Calculated properties

α-Si3N4, -3% isotropic strain within the (0001) plane by PBE => volume 10.2 Å³/atom; vs measured: unstrained Si3N4 (P31c): volume 10.49 Å³/atom (diffraction)
VFe (space group Pm-3m) by LDA => elastic Debye temperature 377.8 K
ZrTa2TiSi4 (space group Pmm2) by PET-OMAD-S (machine-learned potential) (remark: doubtful: it relaxed to a cell whose proportions differ from the given one's by over 8%) => bulk modulus 149 GPa
VRu5Co4 (space group P4/mmm) by PET-OMat-S (machine-learned potential) (remark: without LO-TO splitting) => highest zone-center phonon frequency 218 cm-1
Ta2W3Ge2Si8 (space group Fmm2) by r2SCAN => lattice constant a 4.609 Å, lattice constant b 23.04 Å, lattice constant c 7.995 Å, density 10.04 g/cm³, mean distance to the nearest neighbour 2.638 Å, shortest distance from Ta to its first shell of neighbours 2.641 Å
SnGe4Si7 (space group Cm) by PBEsol => shear modulus (Hill average) 50.70 GPa, Young's modulus (Hill average) 125.2 GPa, Poisson's ratio (Hill average) 0.235, Vickers hardness (empirical estimate) 7.656 GPa, longitudinal speed of sound in a polycrystal 6.181 km/s, transverse speed of sound in a polycrystal 3.639 km/s
SrCaHf2O6 (space group P4/mmm), under 8 GPa pressure by LDA => lattice constant a 5.651 Å, lattice constant c 3.996 Å, density 7.556 g/cm³, mean distance to the nearest neighbour 2.163 Å, shortest distance from Ca to its first shell of neighbours 2.816 Å, longest distance from Ca to its first shell of neighbours 2.826 Å
Rb2SnO2 (space group P2_12_12_1), -1% isotropic strain within the (001) plane by PBE => volume 25.4 Å³/atom; vs measured: unstrained Rb2SnO2 (P212121): volume 24.10 Å³/atom (diffraction)
Sr2AlNbO6 (space group P4/mmm) by mBJ => theoretical smallest direct gap 1.883 eV
Sn2GeSeTe2 (space group P-3m1) by PET-OMAD-S (machine-learned potential) => shear modulus (Hill average) 24.32 GPa, Young's modulus (Hill average) 62.28 GPa, elastic constant C11 77.96 GPa, elastic constant C12 21.27 GPa, elastic constant C13 40.53 GPa, elastic constant C33 65.61 GPa
GaBNP (space group P-6m2), +2.4% strain along [11-20], no Poisson relaxation by PBE+D3(BJ) => theoretical smallest direct gap 0.493 eV
W2MoO9 (space group Cmmm) by PET-OMAD-S (machine-learned potential) (remark: without LO-TO splitting) => highest zone-center phonon frequency 947 cm-1
InGa2AlO6 (space group Cm), (010)-plane biaxial strain: +2%, cell clamped out of plane by PBE => energy relative to the unstrained cell 8.806 meV/atom, mean in-plane stress, positive in tension 6.167 GPa
In2Ga2AlP5 (space group R3m), under 0.5 GPa pressure by PBE+D3(BJ) => hole mass (harmonic mean over directions) 0.218 m_e
wurtzite GaN (space group P6_3mc), +3% isotropic strain within the (11-20) plane by PBE (remark: without LO-TO splitting) => highest zone-center phonon frequency 612 cm-1; vs measured: unstrained GaN (P63mc): highest zone-centre phonon 692 cm⁻¹ (300 K, inelastic x-ray scattering)
2H-SiC (space group P6_3mc), under 10 GPa pressure by PBEsol => theoretical smallest direct gap 3.938 eV; vs measured: SiC (cubic, F-43m) at ambient pressure: smallest direct gap 6.0 eV (300 K)